| crystal | symmetry | system | expt. | method | remark | result |
|---|---|---|---|---|---|---|
| Zr₂AlN | P6₃/mmc | compare: mixture | - | PBEsol | - | PBEsol equilibrium volume 16.08 A^3/atom; PBEsol formation enthalpy ΔHf at 0 K -1.204 eV/atom |
| CdZn₂S₃ | Cmc2₁ | (100) slab | - | r2SCAN | - | surface energy γ 0.47 J/m^2 |
| Nb₄O₅ | P4₂/nmc | - | - | r2SCAN | - | formation energy per atom -2.41 eV/atom |
| CsTh₅Rh₁₆Ge₁₀As₄ | P4/mmm | - | - | r2SCAN | - | average volume per atom 18.5 A^3/atom |
| Ra₃SnO | P6₃/mmc | (112̄1) slab | - | r2SCAN | - | surface energy γ 0.48 J/m^2 |
| Ta6NiOs | Pm-3 | - | - | r2SCAN | - | average volume per atom 16.6 A^3/atom |
| K2Na2Bi2Si2O7(CO3)2 | C2 | - | - | r²SCAN+rVV10 | - | formation energy per atom -2.11 eV/atom |
| VW | Fd3̄m | (110) slab | - | PBEsol | - | WF 4.87 eV |
| Al₂TeSe₂ | Cc | - | - | the study of doping limits (r²SCAN+rVV10, against HSE06's band edges) | - | n-type Fermi-level limit below EC 0.25 eV |
| HgC₁₂F₂₃ | P1̄ | gap: HSE06, wavelength: 589, thickness: 500 | - | r²SCAN with independent particles and HSE06's gap, where absorption reaches 1 per μm | by direct transitions alone, 0.04 eV above the indirect gap | photon energy at α = 1 × 10⁴ cm⁻¹ 5.43 eV |
| Mg₂Pt₄As | P4/mmm | - | - | r2SCAN | - | average volume per atom 16.2 A^3/atom |
| Ba2Nb7O6N4 | I4/mmm | (001) surface | - | r2SCAN | - | surface energy γ 0.53 J/m^2 |
| PbHfS3 | Pnma | (101) surface | - | r2SCAN | - | surface energy γ 0.51 J/m^2 |
| HfB₄O₈ | Pnma | (012) slab | - | r2SCAN | - | surface energy γ 0.92 J/m^2 |
| Cs₃Cu₂Cl₅ | Pnma | - | - | r2SCAN | - | volumetric mass density 3.64 g/cc; energy relative to competing phases -3 meV/atom; cohesion energy 3.25 eV/atom |
| Li₃TeF | Pm3̄m | - | - | r2SCAN | - | shear modulus G 33 GPa; elastic modulus 78 GPa |
| beta-MoB2 | R-3m | - | MoB2 (phase not stated): Young's modulus = 569 GPa | r2SCAN | - | shear modulus G 237 GPa; elastic modulus 567 GPa |
| tetragonal CsN₃ | I4/mcm | - | - | HSE06 | - | calculated minimum direct energy gap 5.44 eV |
| NiIrSb₂ | Pnnm | - | - | r²SCAN+rVV10 | - | volumetric mass density 11.26 g/cc; energy relative to competing phases 32 meV/atom; cohesion energy 4.81 eV/atom; DOS at the Fermi level 0.40 per eV per atom |
| SrBe₂As₂ | Pnma | - | - | r2SCAN | - | net magnetization 0.00 μB/atom |
| AlThTaO6 | P212121 | - | - | HSE06 | - | average volume per atom 12.0 A^3/atom |
| Pb₁₅CrS₃₂ | I4 | - | - | HSE06 | - | formation energy per atom -0.32 eV/atom |
| KBaCaYTe₄ | P2/m | - | - | HSE06 | - | calculated E_gap 2.09 eV |
| Hf₁₁Nb₅N₁₆ | I4mm | - | - | r2SCAN | - | formation energy per atom -1.70 eV/atom |
| CaEr₃Co₇Si₇ | P4/nmm | - | - | r²SCAN, with faces that a learned potential relaxed and DFT didn't | - | E_form of a 5 nm particle from MLFF-relaxed slabs not re-relaxed in DFT -0.543 eV/atom |
| chalcopyrite MgSiAs₂ | I4̄2d | - | - | r2SCAN | - | average volume per atom 23.3 A^3/atom |
| MgZnSe₂ | Pmc2₁ | - | - | r2SCAN | - | formation energy per atom -1.15 eV/atom |
| Sc6Ti21C26 | R-3m | - | - | r2SCAN | - | average volume per atom 10.9 A^3/atom |
| Ti₈N₅ | P4̄m2 | interstitial H atom (Hᵢ) | - | r2SCAN | - | interstitial hydrogen binding energy 0.57 eV; excess volume of the cell with one added H atom over the pristine cell 0.0 Å³; change in total magnetization of the cell upon insertion of one H atom 0.00 μ_B |
| cubic Gd₂O₃ | - | - | - | an estimate of Ce³⁺'s light (r²SCAN+U ΔSCF and a learned potential's force constants) | - | estimated Ce³⁺ Stokes shift 0.52 eV; est. emission FWHM per band (Ce³⁺ doublet, 300 K) 311 meV |
| Mo₂₆Sb | Im3̄m | - | - | r2SCAN | - | average volume per atom 15.8 A^3/atom |
| Cs₂LiAlTe₂Br₂ | P2/c | - | - | derived from HSE06, and from the study of self-trapping (r²SCAN+rVV10, with the carrier's self-interaction removed), with any spin-orbit correction | - | calculated bandgap with any SOC correction, minus the depth of the hole polaron level 2.14 eV |